First-principles data

Q: What does HSE06 give for Ta₅Cr (space group C2/m)?
A: The θD from elastic constants is 228.1 K.

Q: What does r2SCAN give for Pb2SSe (space group I41/amd) (at 2 GPa)?
A: The wavenumber of the lowest-lying optical phonon at the Brillouin zone centre (negative if imaginary) is 30.87 cm⁻¹.

Q: What does PBEsol give for GaAl₂As₃ (space group P3m1) (remark: without LO-TO splitting)?
A: The ω_max(Γ) is 369 cm⁻¹.

Task: estimate the TASK result for In3Ga4SbAs6 (space group Cm).
Answer: calculated band-gap energy 0.4 eV

Task: estimate the PBEsol result for Pt₂SSe (space group P4̄m2) (-3% [110] uniaxial strain) (remark: without LO-TO splitting).
Answer: ω_max(Γ) 433 cm⁻¹

When unstrained BN (P63/mmc) is measured, the thermal conductivity is 4.8 W/(m K) (along c, 295 K, time-domain thermoreflectance).
Task: estimate the r2SCAN+rVV10 result for rhombohedral boron nitride (-1% [112̄0] uniaxial strain) (remark: doubtful).
Answer: lattice thermal conductivity κL along c at 300 K 8.814 W/m·K

Task: estimate the PBEsol result for WMo₂ (space group P1̄) ((010) in-plane biaxial strain of -1.5%) (remark: without LO-TO splitting).
Answer: ω_max(Γ) 272 cm⁻¹

Q: What does BEEF-vdW give for InGaBi₂S₂ (space group Cm) ([001]–[010] shear strain: +1.12%)?
A: The E(ε) − E(0) is 0.180 meV per atom and the τ is 0.162 GPa.

Q: What does HISS give for Ca4MgTe5 (space group Immm) (+2% biaxial strain in the (001) plane)?
A: The calculated lowest direct band-gap energy E_dir is 2.837 eV.

Task: estimate the OFR2 result for SrYGa₄ (space group I4̄m2).
Answer: calculated band-gap energy 0.0 eV

Q: What does r2SCAN give for LaYSb₂B₂N₂ (space group P4mm)?
A: The E_f is -0.5 eV per atom.

Task: estimate the r2SCAN+rVV10 result for LaNi₂Ga₅ (space group Immm).
Answer: density of electronic states g(E) within roughly 0.4 eV on either side of the Fermi level 0.319 states/eV per atom